Computed values

[HSE06] Ir3V (space group #221): volume = 13.6 Å³ per atom; vs experiment: volume 13.85 Å³/atom (diffraction)
[rVV10] AgAlTe2 (space group P-4m2): elastic constant C13 = 37.41 GPa, elastic constant C33 = 59.52 GPa, elastic constant C44 = 18.42 GPa, Poisson's ratio (Hill average) = 0.353, longitudinal speed of sound in a polycrystal = 3.519 km/s, transverse speed of sound in a polycrystal = 1.679 km/s
[PBEsol] PbIn2CaI5Br (space group #1): shear modulus (Hill average) = 4.20 GPa, Young's modulus (Hill average) = 11.68 GPa, highest zone-centre vibration of the computed cell = 173.1 cm⁻¹, energy of mixing from CaIn2PbBr6 and CaIn2PbI6 in the R3 structure = 2.246 meV/atom, Poisson's ratio (Hill average) = 0.391, longitudinal speed of sound in a polycrystal = 2.218 km/s
[PET-MAD-S 1.6 (machine-learned potential)] VW (space group #227): volume = 14.8 Å³ per atom
[PET-OMat-S (machine-learned potential)] Mo3Nb2Si (space group #65): shear modulus (Hill average) = 51.32 GPa, Young's modulus (Hill average) = 142.0 GPa, highest zone-centre vibration of the computed cell = 287.1 cm⁻¹, energy of mixing from Nb5Si and Mo5Si in the Cmmm structure = -2.834 meV/atom, Poisson's ratio (Hill average) = 0.384, longitudinal speed of sound in a polycrystal = 5.614 km/s
[r2SCAN] MnMgSe2 (space group #8) (remark: not the ground state): hole mass (harmonic mean over directions) = 0.466 m_e, largest spin moment on one atom = 4.503 μB
[HSE06+D3(BJ)] TaF4 (space group #139), under biaxial strain of -3% in the (001) plane, other dimensions fixed (remark: without LO-TO splitting): highest zone-center phonon = 660 cm⁻¹
[r2SCAN] Co4Al3Ti (space group #229): density = 6.500 g/cm³, mean distance to the nearest neighbour = 2.473 Å, lattice constant a = 5.711 Å, mean distance from Ti to its 8 nearest neighbours = 2.473 Å, mean distance from Al to its 8 nearest neighbours = 2.473 Å